DFT results

* LaPt2Zn2 (No. 123): HISS calculated band-gap energy 0.00 eV
* In2S8Zn5 (No. 119): PET-OMAD-S (machine-learned potential) V/N 21.1 Å³/atom
* ScInN2 (C2/m): HSE06 calculated minimum direct band gap 2.565 eV
* bcc elemental tantalum, under +4.5% shear between [110] and [001]: PBEsol (remark: doubtful) E_strain 9.341 meV per atom
* delafossite silver aluminium oxide (No. 166), 12 GPa: HSE06 calculated band-gap energy 3.02 eV [measured: AgAlO2 (R-3m) at ambient pressure: optical gap = 3.6 eV (powder, diffuse reflectance)]
* Ac4I2N2SeTe (No. 8): r²SCAN V/N 33.7 Å³/atom
* zinc-blende magnesium selenide (No. 216), (001)-plane biaxial strain: -1.5%: PBEsol (remark: without LO-TO splitting) highest-frequency Γ mode without LO–TO splitting 278 1/cm
* ordered In0.4Ga0.4Al0.2As (No. 119): optB88-vdW V/N 26.3 Å³/atom
* Ga2Pd4ScZn (No. 123): MACE-MPA-0 (machine-learned potential) (remark: doubtful: it relaxed to a cell whose proportions differ from the given one's by over 8%) polycrystalline shear modulus in the Voigt-Reuss-Hill approximation 26.89 GPa, isotropic Young's modulus in the Voigt–Reuss–Hill (VRH) scheme 75.46 GPa, elastic tensor component C11 175.4 GPa, elastic tensor component C12 84.19 GPa, elastic tensor component C13 128.2 GPa, elastic tensor component C33 142.5 GPa
* RaMgPH (P3m1), +1% biaxial strain in the (0001) plane: HSEsol (remark: without LO-TO splitting) highest-frequency Γ mode without LO–TO splitting 979 1/cm
* Ga3NO3 (R-3m): r²SCAN (remark: without LO-TO splitting) highest-frequency Γ mode without LO–TO splitting 788 1/cm
* ordered PbGe0.5Sn0.5 (No. 156): r²SCAN density of electronic states g(E) within roughly 0.2 eV on either side of the Fermi level 0.160 states/eV per atom
* ordered Ba0.5Sr0.5Mo0.5W0.5O4 (No. 119): PBEsol electron effective mass m* 1.21 m_0
* HfMo3N4 (Pm-3m): PBEsol V/N 10.3 Å³/atom
* SiHF3 (trifluorosilane) (No. 36), 3 GPa: r²SCAN+D3(BJ) minimum optical phonon frequency ω_min at the Γ point (imaginary modes negative) 70.66 1/cm
* CaSe4SiTl2 (No. 121): BEEF-vdW V/N 29.9 Å³/atom
* Ga3La2Mg (No. 123): PET-OMat-S (machine-learned potential) minimum optical phonon frequency ω_min at the Γ point (imaginary modes negative) 60.64 1/cm
* In2AlGa3P4Sb2 (Cm): OFR2 calculated band-gap energy 0.00 eV
* Ba2Ca6La3Sr (No. 107), (110)-plane biaxial strain: +3%: r²SCAN V/N 47.5 Å³/atom
* CdPb3STe3 (No. 160): HSE06 V/N 30.7 Å³/atom
* Hf4PtZn (Cmmm): HSE06 (remark: without LO-TO splitting) highest-frequency Γ mode without LO–TO splitting 180 1/cm
* Ni2Ru3 (No. 65): r²SCAN E_f 0.18 eV atom⁻¹
* ClF2La (No. 166): rVV10 (remark: without LO-TO splitting) highest-frequency Γ mode without LO–TO splitting 370 1/cm
* O8PVY2 (No. 119): PET-OMAD-S (machine-learned potential) K_0 134 GPa
* Rb2O (R-3m): PBE0 (remark: doubtful: it includes the strain energy of another functional's geometry) ΔE relative to Fm-3m 20.62 meV per atom
* TiS2 (titanium disulphide) (No. 136), 2 GPa: GFN1-xTB (tight binding) (remark: doubtful: it relaxed to a cell whose proportions differ from the given one's by over 8%; without LO-TO splitting) highest-frequency Γ mode without LO–TO splitting 390 1/cm
* CuTi4 (No. 87): PBEsol (remark: without LO-TO splitting) highest-frequency Γ mode without LO–TO splitting 252 1/cm
* S12Sc6Te (No. 148): rev-vdW-DF2 density of electronic states g(E) within roughly 0.4 eV on either side of the Fermi level 0.357 states/eV per atom
* C2Si2Ti3V (No. 25): HISS calculated band-gap energy 0.00 eV
* ZrCu5 (F-43m): r²SCAN+SOC density of electronic states g(E) within roughly 0.2 eV on either side of the Fermi level 0.532 states/eV per atom
* HfTaGe (Ima2): r²SCAN-L V/N 17.9 Å³/atom
* As2Se3 (diarsenic triselenide) (No. 164): RPA@r²SCAN E_f -0.08 eV atom⁻¹ [measured: As2Se3 (monoclinic, P21/c): formation enthalpy = -102.5 kJ/mol (298.15 K)]